formula & space group & system & method & volume [A^3/atom] & measured \\
\hline
InGa$_{5}$N$_{5}$Sb & P3m1 & - & r2SCAN+SOC & 14.9 & - \\
niobium monoarsenide & I4$_{1}$md & -1.2% biaxial strain in the (100) plane & PET-MAD-S 1.6 (machine-learned potential) & 17.3 & unstrained NbAs (I41md): volume = 17.39 Å³/atom (diffraction) \\